DFT results

[r²SCAN] rock-salt BaS (Fm-3m, cubic): mean atomic volume = 33.2 Å³/atom [experimental value: volume = 32.58 Å³/atom (diffraction)]
[GGA-PBE] Ti3Ge (Pm-3n, cubic): magnetic moment = 0.00 μB per atom
[r²SCAN] MnRu2Ge (P4/mmm, tetragonal) (remark: the magnetic order is undecided): magnetic moment = 0.78 μB per atom
[GGA-PBEsol] Be5ScC3F (R3m, rhombohedral): formation energy per atom = -0.75 eV atom⁻¹
[r²SCAN] CuMn (P4/mmm, tetragonal): magnetic moment = 0.00 μB per atom
[r²SCAN] MoFe3O6 (R3, rhombohedral) (remark: the magnetic order is undecided): maximum local moment m_max = 3.74 μ_B, μ0M = 0.22 T, energy change from FM to the most stable non-FM ordering = -13 meV per magnetic atom
[GGA-PBE] In8CoCe2 (P4/mmm, tetragonal): incompressibility = 60 GPa
[r²SCAN] Be18Co2Fe2Mo (Fd-3m, cubic): magnetic moment = 0.00 μB per atom
[r²SCAN+U] Sn2MnZnO6 (R3, rhombohedral): mean atomic volume = 11.8 Å³/atom
[r²SCAN] Cr2CaLi2O8 (P-3, trigonal): crystal density = 2.61 g/cc, energy relative to competing phases = 22 meV per atom, E_coh per atom = 4.99 eV atom⁻¹
[HSE06] AgTmTe2 (P-3m1, trigonal) (remark: 4f levels left out): calculated lowest direct bandgap = 1.87 eV
[LDA] ZrCl (R-3m): mean atomic volume = 21.3 Å³/atom [experimental value: volume = 22.37 Å³/atom (diffraction)]
[r²SCAN] Cr3O6H2 (Cm, monoclinic): maximum local moment m_max = 2.21 μ_B, μ0M = 0.89 T, energy change from FM to the most stable non-FM ordering = 6 meV per magnetic atom
[r²SCAN+rVV10] VMnLa2O6 (C2/m, monoclinic): magnetic moment = 0.00 μB per atom
[HSE06] PaCsO3 (Fd-3m, cubic): calculated band gap = 4.22 eV
[GGA-PBE] LiAuS (P42/ncm): incompressibility = 39 GPa
[r²SCAN] GdYO3 (P3m1): calculated band gap = 4.49 eV
[r²SCAN] Cu2LaSrO6 (P4/mmm, tetragonal): mean atomic volume = 11.2 Å³/atom
[GGA-PBE] Ca4As3 (I-43d), no spin: mean atomic volume = 25.7 Å³/atom [experimental value: Ca4As3 (Pbam): volume = 25.64 Å³/atom (150 K, diffraction)]
[HSE06] ilmenite NaSbO3 (R-3, rhombohedral): calculated band gap = 4.42 eV [experimental value: band gap = 3.6 eV (ilmenite)]
[r²SCAN] SnNi6S2 (I4mm, tetragonal) (remark: the magnetic order is undecided): maximum local moment m_max = 0.16 μ_B, μ0M = 0.02 T, magnitude of the spin polarisation of the Fermi-level density of states = 22 %, energy change from FM to the most stable non-FM ordering = 0.0 meV per magnetic atom
[HSE06] K4PtTeSe4 (Pmmm): calculated band gap = 1.37 eV
[r²SCAN] Au4In3Sn5 (P-4m2): shear modulus = 13 GPa, Young's modulus of elasticity = 37 GPa
[DD-r²SCANH with spin-orbit coupling] PbNa2I4 (C2/m, monoclinic): calculated band gap = 3.47 eV